Calculated properties

With r2SCAN+rVV10, we obtain for MnCoP [P4/nmm] a maximum local magnetic moment of 2.15 μ_B, a Js of 1.14 T, an absolute DOS spin polarization at EF of 4 % and an energy of the lowest non-ferromagnetic order relative to the ferromagnetic state of 10.6 meV per magnetic atom. Experimentally, MnCoP (Pnma) has a net moment of 1.01 μB/atom (from the magnetisation).